Simulation summary

Sr2RuCuZn6 [C2/m]
functional: DFT (r2SCAN)
volume per atom: 21 Å^3/atom

WRh₂Al [P4/mmm], (100) in-plane biaxial strain of +2%
functional: PET-OMat-S (machine-learned potential)
volume per atom: 15 Å^3/atom

ScPt₃Ge [P4mm]
functional: HISS
volume per atom: 18 Å^3/atom

SiC [Pnnm]
functional: SevenNet-0 (machine-learned potential)
volume per atom: 11 Å^3/atom
experiment: SiC (R3m): volume 10.33 Å³/atom (diffraction)

Mg₂HfGa [P4/mmm]
functional: DFT (r2SCAN)
volume per atom: 19 Å^3/atom

Fr₂AsOF₅ [I4mm], under uniaxial strain of -2.4% in the [110] direction
functional: hybrid DFT (HSE06)
volume per atom: 22 Å^3/atom

AlBNP [C2/m], at p = 10 GPa
functional: DFT-LDA
volume per atom: 11 Å^3/atom

ZnTe [P42/mnm]
functional: DFT (PBEsol)
volume per atom: 30 Å^3/atom
experiment: ZnTe (F-43m): volume 28.22 Å³/atom (diffraction)

anti-La2O3-type Mg₃N₂, (112̄0) in-plane biaxial strain of +1.5%
functional: hybrid DFT (HSE06)
volume per atom: 12 Å^3/atom

BaCo₂H₆ [P6/mmm]
functional: DFT (r2SCAN)
volume per atom: 10 Å^3/atom

Ta3Co7NiAl [P3m1]
functional: DFT (PBEsol)
volume per atom: 12 Å^3/atom

CsNa₂AsO₄ [I4̄2m]
functional: DFT (PBEsol)
volume per atom: 17 Å^3/atom

Nb₆Re [R3̄]
functional: GFN1-xTB (tight binding)
volume per atom: 18 Å^3/atom

MgBe₃Po₄ [P4̄3m]
functional: DFT (PBEsol)
volume per atom: 27 Å^3/atom

Rh₃Ni₃Ru₂Al₈ [P4/mmm], P4/mmm configuration, 67% heteroatomic pairs
functional: DFT (r2SCAN)
volume per atom: 13 Å^3/atom

Mo₂Co₃Al [Cmmm], at p = 4 GPa
functional: EAM (force field)
remark: doubtful: it relaxed to a cell whose proportions differ from the given one's by over 8%
volume per atom: 13 Å^3/atom